At the HSE06 level, ThCr2Si2-type Co2SrSi2 (No. 139) (+1% biaxial strain in the (001) plane, other dimensions held) (remark: without LO-TO splitting) shows a maximum zone-center phonon frequency (no LO-TO splitting) of 394 cm^-1.

At the r2SCAN level, NaLuS2 (R-3m) (-1.5% biaxial strain in the (0001) plane) (remark: without LO-TO splitting) shows a maximum zone-center phonon frequency (no LO-TO splitting) of 298 cm^-1.

At the PBEsol level, cubic AlCuRuNb (No. 216) (remark: without LO-TO splitting) shows a maximum zone-center phonon frequency (no LO-TO splitting) of 287 cm^-1.

At the PBEsol level, trigonal CrNaCsCl6 (No. 149) (remark: without LO-TO splitting) shows a maximum zone-center phonon frequency (no LO-TO splitting) of 335 cm^-1.

According to PET-OMat-S (machine-learned potential), monoclinic Zn2Ca2S3Se (No. 6) (remark: without LO-TO splitting) has a maximum zone-center phonon frequency (no LO-TO splitting) of 300 cm^-1.

According to LDA, GaBrI2 (C2/m) (remark: without LO-TO splitting) has a maximum zone-center phonon frequency (no LO-TO splitting) of 276 cm^-1.

According to r2SCAN, tetragonal Ga3La2Sr (No. 123) (remark: without LO-TO splitting) has a maximum zone-center phonon frequency (no LO-TO splitting) of 134 cm^-1.

According to MACE-MPA-0 (machine-learned potential), orthorhombic PtNb3N (No. 47) (remark: without LO-TO splitting) has a maximum zone-center phonon frequency (no LO-TO splitting) of 471 cm^-1.

At the PET-MAD-S 1.6+D3(BJ) (machine-learned potential) level, Y2CBr2 (R-3m) (+3.6% shear strain between [11-20] and [0001]) (remark: without LO-TO splitting) shows a maximum zone-center phonon frequency (no LO-TO splitting) of 501 cm^-1.

In experiments on Ge3N4 (Fd-3m), the highest zone-centre phonon is 856 cm⁻¹ (powder, Raman spectroscopy). At the PBEsol level, beta-Ge3N4 (P63/m) (remark: without LO-TO splitting) shows a maximum zone-center phonon frequency (no LO-TO splitting) of 890 cm^-1.

According to SevenNet-0 (machine-learned potential), monoclinic Y6C2NO3 (No. 12) (at 2 GPa) (remark: without LO-TO splitting) has a maximum zone-center phonon frequency (no LO-TO splitting) of 483 cm^-1.

At the PBEsol level, triclinic RuLaSr2O6 (No. 2) (remark: not the ground state; without LO-TO splitting) shows a maximum zone-center phonon frequency (no LO-TO splitting) of 717 cm^-1.

According to MACE-MPA-0 (machine-learned potential), monoclinic Sn3MgPb2Se6 (No. 12) (remark: without LO-TO splitting) has a maximum zone-center phonon frequency (no LO-TO splitting) of 235 cm^-1.

According to rVV10, trigonal Ti3TeO5 (No. 157) (remark: without LO-TO splitting) has a maximum zone-center phonon frequency (no LO-TO splitting) of 603 cm^-1.

Experimentally, HfNCl (R-3m) has a highest zone-centre phonon of 633 cm⁻¹ (Raman spectroscopy). At the PBEsol level, β-hafnium nitride chloride (remark: without LO-TO splitting) shows a maximum zone-center phonon frequency (no LO-TO splitting) of 627 cm^-1.

According to rVV10, monoclinic WTaSe3S (No. 6) (+1.5% biaxial strain in the (001) plane) (remark: without LO-TO splitting) has a maximum zone-center phonon frequency (no LO-TO splitting) of 337 cm^-1.

According to MACE-MPA-0 (machine-learned potential), rhombohedral Pb5S2Se2Te (No. 160) (+1% uniaxial strain along [0001]) (remark: without LO-TO splitting) has a maximum zone-center phonon frequency (no LO-TO splitting) of 235 cm^-1.

According to PET-OMAD-S (machine-learned potential), RbCaSbI6 (P312) (+0.75% biaxial strain in the (0001) plane) (remark: without LO-TO splitting) has a maximum zone-center phonon frequency (no LO-TO splitting) of 181 cm^-1.

According to PBEsol, tetragonal Nb3TiZr4Ge4 (No. 121) (remark: without LO-TO splitting) has a maximum zone-center phonon frequency (no LO-TO splitting) of 316 cm^-1.

At the r2SCAN level, monoclinic CdPbCaO2Br2 (No. 8) (remark: without LO-TO splitting) shows a maximum zone-center phonon frequency (no LO-TO splitting) of 503 cm^-1.

According to PBEsol, hexagonal germanium carbide (No. 187) (-2% biaxial strain in the (0001) plane) (remark: without LO-TO splitting) has a maximum zone-center phonon frequency (no LO-TO splitting) of 951 cm^-1.

At the PET-MAD-S 1.6 (machine-learned potential) level, monoclinic NaK3N4I2 (No. 8) (remark: without LO-TO splitting) shows a maximum zone-center phonon frequency (no LO-TO splitting) of 1926 cm^-1.

According to PET-OMat-S (machine-learned potential), B11 AuTi (No. 129) (+0.8% uniaxial strain along [001]) (remark: without LO-TO splitting) has a maximum zone-center phonon frequency (no LO-TO splitting) of 275 cm^-1.

At the PET-MAD-S 1.6 (machine-learned potential) level, monoclinic ordered Cd0.4Zn0.6O (No. 8) (-1.2% uniaxial strain along [100]) (remark: without LO-TO splitting) shows a maximum zone-center phonon frequency (no LO-TO splitting) of 557 cm^-1.

At the LDA level, orthorhombic ordered Ba0.5Sr0.5O2 (No. 65) (+1% biaxial strain in the (100) plane) (remark: without LO-TO splitting) shows a maximum zone-center phonon frequency (no LO-TO splitting) of 947 cm^-1.

According to HSE06+D3(BJ), HfNb2Se6 (P-31m) (remark: without LO-TO splitting) has a maximum zone-center phonon frequency (no LO-TO splitting) of 299 cm^-1.

According to PET-OMAD-S (machine-learned potential), SrTaP2O8 (C2/m) (-1% biaxial strain in the (001) plane) (remark: without LO-TO splitting) has a maximum zone-center phonon frequency (no LO-TO splitting) of 1169 cm^-1.

According to r2SCAN, tetragonal ordered CuIn0.5Ga0.5 (No. 123) (remark: without LO-TO splitting) has a maximum zone-center phonon frequency (no LO-TO splitting) of 169 cm^-1.

At the r2SCAN level, trigonal Hg4Cd2STe5 (No. 156) (+1.5% uniaxial strain along [1-100]) (remark: without LO-TO splitting) shows a maximum zone-center phonon frequency (no LO-TO splitting) of 262 cm^-1.

According to SG4, trigonal Hg5MgSe4Te2 (No. 156) (remark: without LO-TO splitting) has a maximum zone-center phonon frequency (no LO-TO splitting) of 250 cm^-1.

According to HISS, arsenopyrite-type FeAsTe (-3% uniaxial strain along [010], other dimensions held) (remark: without LO-TO splitting) has a maximum zone-center phonon frequency (no LO-TO splitting) of 372 cm^-1.

At the r2SCAN level, tetragonal In2LiAsTe2 (No. 119) (remark: without LO-TO splitting) shows a maximum zone-center phonon frequency (no LO-TO splitting) of 324 cm^-1.